We ran HSE06 hybrid DFT on Ba$_5$B$_4$O$_{10}$F$_2$ (No. 15) and found that its lattice constant a is 20.81 Å, its lattice constant b is 7.109 Å, its lattice constant c is 8.636 Å and its β of the conventional cell is 95.30 °. When it is measured, a = 20.726, b = 7.115, c = 8.589 Å (on the paper's own axes).